Calculated properties

Task: estimate the PBE0@PBE result for Pb4S2SeTe (Pmm2, orthorhombic).
Answer: calculated minimum direct band gap 1.255 eV

Task: estimate the DFT-r2SCAN result for tungsten molybdenum sulfide (WMoS4) (P-3m1, trigonal).
Answer: calculated minimum direct band gap 1.689 eV
In the lab, WMoS4 (alloy, P63/mmc) shows a smallest direct gap of 1.85 eV (photoluminescence).

Task: estimate the DFT-PBEsol result for AlB2N2P (Cm) (-1.5% uniaxial strain along [001], other dimensions held).
Answer: calculated minimum direct band gap 1.798 eV

Task: estimate the GW (G0W0 from PBEsol) result for ZrTiO4 (Cmmm) (-1% biaxial strain in the (001) plane).
Answer: calculated minimum direct band gap 3.712 eV
Experimentally, unstrained ZrTiO4 (alloy, Pbcn) has a band gap of 3.65 eV (diffuse reflectance at room temperature).